Simulation summary

Within PET-OMAD-S (machine-learned potential), rock salt calcia (at 4 GPa) is found to have a Hill shear modulus of 82.33 GPa, a Young's modulus (Voigt–Reuss–Hill average) of 203.2 GPa, an elastic stiffness c11 of 257.7 GPa, an elastic stiffness c12 of 62.11 GPa, an elastic stiffness c44 of 73.39 GPa and a Poisson's ratio (Voigt–Reuss–Hill average) of 0.234. Measurements on CaO (Fm-3m) at ambient pressure find a shear modulus of 74 GPa (single crystal, 273 K), a Young's modulus of 181 GPa (polycrystal, 273 K), a C12 of 60 GPa, a C44 of 80 GPa (Brillouin scattering) and a Poisson's ratio of 0.21 (300 K, isotropic average from elastic moduli). Measurements on CaO (NaCl type, Fm-3m) at ambient pressure find a C11 of 223 GPa (single crystal, 298 K, adiabatic). half-Heusler HfPtGe was studied in MACE-MPA-0 (machine-learned potential), where its Hill shear modulus equals 52.47 GPa, its Young's modulus (Voigt–Reuss–Hill average) equals 142.2 GPa, its elastic stiffness c11 equals 206.0 GPa, its elastic stiffness c12 equals 142.4 GPa, its elastic stiffness c44 equals 73.42 GPa and its Poisson's ratio (Voigt–Reuss–Hill average) equals 0.355. Within PBEsol, ordered Mg₀.₅Zn₀.₅O in #8 is found to have a Hill shear modulus of 42.44 GPa, a Young's modulus (Voigt–Reuss–Hill average) of 115.0 GPa, a highest zone-center phonon frequency of the computed cell of 545.2 cm^-1, an E_mix (ref. ZnO and MgO, both P63mc) of -7.181 meV per atom, a Poisson's ratio (Voigt–Reuss–Hill average) of 0.355 and a polycrystalline longitudinal elastic wave velocity v_l of 6.662 km s⁻¹. Ti2TaRu3 in P4/mmm was studied in r2SCAN, where its Hill shear modulus equals 109.3 GPa, its Young's modulus (Voigt–Reuss–Hill average) equals 284.6 GPa, its elastic stiffness c11 equals 412.6 GPa, its elastic stiffness c12 equals 145.8 GPa, its elastic stiffness c13 equals 156.2 GPa and its elastic stiffness c33 equals 422.4 GPa. Within PET-OMAD-S (machine-learned potential), wurtzite magnesium telluride is found to have a Hill shear modulus of 11.44 GPa, a Young's modulus (Voigt–Reuss–Hill average) of 31.06 GPa, an elastic stiffness c11 of 52.37 GPa, an elastic stiffness c12 of 30.93 GPa, an elastic stiffness c13 of 25.38 GPa and an elastic stiffness c33 of 59.15 GPa. Within PBEsol, α-cristobalite silicon dioxide in #92 (at 6 GPa) is found to have a Hill shear modulus of 40.51 GPa, a Young's modulus (Voigt–Reuss–Hill average) of 93.25 GPa, an elastic stiffness c11 of 95.03 GPa, an elastic stiffness c12 of 25.50 GPa and an elastic stiffness c13 of 23.75 GPa. In the lab, SiO2 (P41212) at ambient pressure shows a C11 of 59.4 GPa (single crystal, Brillouin scattering), a C12 of 3.8 GPa (single crystal, Brillouin scattering) and a C13 of -4.4 GPa (single crystal, Brillouin scattering). In the lab, SiO2 (α-cristobalite, P41212) shows a Young's modulus of 65.17 GPa (298 K, isotropic aggregate average from single-crystal elastic constants). In the lab, SiO2 (α-cristobalite, P41212) at ambient pressure shows a shear modulus of 39.1 GPa (298 K, Voigt-Reuss-Hill average). magnesite (magnesium carbonate) was studied in PBEsol, where its Hill shear modulus equals 67.32 GPa, its Young's modulus (Voigt–Reuss–Hill average) equals 168.7 GPa, its elastic stiffness c11 equals 257.6 GPa, its elastic stiffness c12 equals 76.63 GPa and its elastic stiffness c13 equals 60.98 GPa. In experiments on it, the shear modulus is 68 GPa (magnesite), the Young's modulus is 169.7 GPa (magnesite), the C11 is 260.3 GPa (Brillouin spectroscopy), the C12 is 75.6 GPa (magnesite, 298 K) and the C13 is 61 GPa (Brillouin scattering). Y₂HfB₆ in #166 was studied in PET-OMAD-S (machine-learned potential), where its Hill shear modulus equals 170.4 GPa, its Young's modulus (Voigt–Reuss–Hill average) equals 388.8 GPa, its highest zone-center phonon frequency of the computed cell equals 708.9 cm^-1, its E_mix (ref. YB₂ and HfB₂, both P6/mmm) equals 16.84 meV per atom, its Poisson's ratio (Voigt–Reuss–Hill average) equals 0.141 and its polycrystalline longitudinal elastic wave velocity v_l equals 7.616 km s⁻¹. hexagonal diamond silicon was studied in PBEsol, where its Hill shear modulus equals 60.03 GPa, its Young's modulus (Voigt–Reuss–Hill average) equals 148.5 GPa, its elastic stiffness c11 equals 184.5 GPa, its elastic stiffness c12 equals 55.48 GPa and its elastic stiffness c13 equals 38.69 GPa. When Si (Fd-3m) is measured, the shear modulus is 64.1 GPa. When Si (phase not stated) is measured, the Young's modulus is 164 GPa (polycrystal, indentation modulus, as-grown fluidized-bed granules, nanoindentation). Within PBEsol, WRuSi in F-43m is found to have a Hill shear modulus of 85.83 GPa, a Young's modulus (Voigt–Reuss–Hill average) of 230.2 GPa, an elastic stiffness c11 of 323.4 GPa, an elastic stiffness c12 of 201.1 GPa, an elastic stiffness c44 of 107.7 GPa and a Poisson's ratio (Voigt–Reuss–Hill average) of 0.341. Within optB88-vdW, Y₂InN₃ in #164 is found to have a Hill shear modulus of 87.62 GPa, a Young's modulus (Voigt–Reuss–Hill average) of 221.5 GPa, an elastic stiffness c11 of 303.8 GPa, an elastic stiffness c12 of 93.91 GPa and an elastic stiffness c13 of 79.67 GPa. AgCuAl3 in P3m1 was studied in SevenNet-0 (machine-learned potential), where its Hill shear modulus equals 8.14 GPa, its Young's modulus (Voigt–Reuss–Hill average) equals 23.72 GPa, its elastic stiffness c11 equals 112.8 GPa, its elastic stiffness c12 equals 90.20 GPa, its elastic stiffness c13 equals 79.18 GPa and its elastic stiffness c33 equals 113.8 GPa.